Calculated properties

PET-OMat-S (machine-learned potential) gives AlTl2La3 (No. 12) a volume of 30.5 Å^3/atom.

SOGGA11 gives FeSrF6 (No. 148) (remark: doubtful) a volume of 18.0 Å^3/atom.

SG4 gives NiV2 (No. 12) a volume of 12.0 Å^3/atom.

PET-OMat-S+D3(BJ) (machine-learned potential) gives InBiSrBaS5 (No. 36) a volume of 25.8 Å^3/atom.

r²SCAN-L predicts that Ti2WIn (P4/mmm) has a volume of 17.5 Å^3/atom.

r2SCAN gives AgRbSeTe2 (No. 15) a volume of 33.3 Å^3/atom.

r2SCAN gives ZnIrNb (No. 189) a volume of 15.2 Å^3/atom.

PET-MAD-S 1.6+D3(BJ) (machine-learned potential) gives uzonite (tetraarsenic pentasulfide) (2 GPa) a volume of 22.8 Å^3/atom. Experimentally, As4S5 (P21/m) at ambient pressure has a volume of 25.17 Å³/atom (diffraction).

rigid-ion Morse (force field) gives GeTi3O8 (No. 10) a volume of 10.2 Å^3/atom.

TM predicts that ZrCuSn (P-6m2) has a volume of 18.4 Å^3/atom.

revTPSS gives Pb3Sn (No. 115) a volume of 40.0 Å^3/atom.

PET-OMat-S (machine-learned potential) predicts that KCoO2 (P4/nmm) (+1% biaxial strain in the (001) plane) (remark: not the ground state) has a volume of 15.1 Å^3/atom. In the lab, unstrained KCoO2 (P4/nmm) shows a volume of 14.36 Å³/atom (diffraction).

HSE06+D3(BJ) gives TiPt2S2Se4 (P3m1) (at 2 GPa) a volume of 18.6 Å^3/atom.

HSE03 predicts that Ti3Cu2 (I4/mmm) (at 4 GPa) has a volume of 14.5 Å^3/atom.

PBEsol predicts that CsH2P (No. 8) has a volume of 20.8 Å^3/atom.

vdW-DF-C09 predicts that Cd2Ti (No. 129) has a volume of 18.6 Å^3/atom.

r2SCAN predicts that MgCN2 (magnesium cyanamide) (No. 12) has a volume of 10.8 Å^3/atom.

vdW-DF3-opt2 predicts that Zr3C2 (No. 164) has a volume of 15.5 Å^3/atom.

PBEsol predicts that Ga2PAs (No. 12) has a volume of 21.5 Å^3/atom.

r²SCAN+D3(BJ) gives Hf2TaVS4Se4 (C2/m) a volume of 22.3 Å^3/atom.

PBEsol gives TiHfB4 (No. 191) a volume of 9.1 Å^3/atom.

PBEsol predicts that ScZrNi2 (P4/mmm) has a volume of 15.7 Å^3/atom.

r²SCAN+D3(BJ) gives MoTiS3Se (No. 156) a volume of 19.1 Å^3/atom.

PBEsol gives Hg4Te3Se (No. 215) a volume of 33.0 Å^3/atom.

r2SCAN predicts that K2NaP (No. 225) has a volume of 29.5 Å^3/atom.

HSE06 predicts that Al3In3Ag2 (No. 155) (remark: doubtful: it relaxed to a cell whose proportions differ from the given one's by over 8%) has a volume of 20.7 Å^3/atom.

LDA predicts that MgIn2Se4 (magnesium indium selenide) (No. 82) has a volume of 27.0 Å^3/atom.

SevenNet-l3i5+D3(BJ) (machine-learned potential) gives In4HgAs4O (No. 160) a volume of 26.4 Å^3/atom.

MACE-MPA-0 (machine-learned potential) predicts that Zn3CdO4 (No. 115) (+0.5% uniaxial strain parallel to [001]) has a volume of 13.5 Å^3/atom.

MACE-MPA-0 (machine-learned potential) gives MgCd2SeTe2 (P3m1) a volume of 33.6 Å^3/atom.

LDA gives AuTa3 (No. 123) a volume of 17.1 Å^3/atom. When AuTa3 (Pm-3n) is measured, the volume is 17.78 Å³/atom (diffraction).

SOGGA gives CaCd3ZnTe5 (R3m) a volume of 34.0 Å^3/atom.